Computed values

1. MgRhIn2 (Cmcm), (001) surface, 8.4 Å film: r2SCAN meta-GGA work function Φ 3.8 eV
2. rhombohedral Y4RuIr2 (R-3m), neutral Ir interstitial, periodic cell with 28 atoms: vdW-DF DOS within ~0.4 eV of EF 0.485 states/eV per atom
3. monoclinic Sr2SnS3(001) (C2/c), slab thickness = 4.0 Å: HSEsol (remark: doubtful: it includes the strain energy of another functional's geometry) specific surface energy 0.6 J m-2
4. orthorhombic ordered PbS0.4Se0.2Te0.4(010) (Imm2), slab thickness = 9.3 Å: HSE06 hybrid DFT specific surface energy 0.2 J m-2
5. Ti4C2AsP (P-6m2), (11-20) surface, 6.3 Å film: DFT-LDA (remark: doubtful: it includes the strain energy of another functional's geometry) specific surface energy 2.6 J m-2
6. trigonal Ag8Cu(0001) (P-31m), slab thickness = 6.9 Å: DFT (PBEsol) specific surface energy 1.0 J m-2
7. orthorhombic Au5Cu3 (Cmmm), neutral Cu monovacancy (next to 10 Au and 2 Cu), periodic cell with 32 atoms: rev-vdW-DF2 DOS within ~0.4 eV of EF 0.298 states/eV per atom
8. rhombohedral Cu2SnBr6 (R-3), 2D sheet, 4-layer slab: HSE06+D3 calculated smallest valence-to-conduction band gap at the same k-point 1.642 eV
9. tetragonal AmOCl (P4/nmm), neutral interstitial Cu atom, vs. pure elements, 24 atoms/cell: r2SCAN meta-GGA (remark: doubtful: it relaxed to a cell whose proportions differ from the given one's by over 8%) ΔEf 1.6 eV
10. cubic CoF2 (Pa-3): HSE06 hybrid DFT (remark: not the ground state) highest spin magnetic moment among all atomic sites 2.787 μ_B [experimental value: CoF2 (rutile, P42/mnm): ordered moment 2.57 μB (powder, for Co, neutron diffraction)]
11. Y6RuSb2 (P-62m), (10-10) surface, 14.1 Å film: HSE06 hybrid DFT (remark: doubtful: it includes the strain energy of another functional's geometry) specific surface energy 0.8 J m-2
12. tetragonal SrCu2O2 (I4_1/amd): HSE06 hybrid DFT calculated maximum gap around the Fermi energy 3.233 eV, calculated occupied-unoccupied gap 3.233 eV [experimental value: band gap 3.2 eV (p-type)]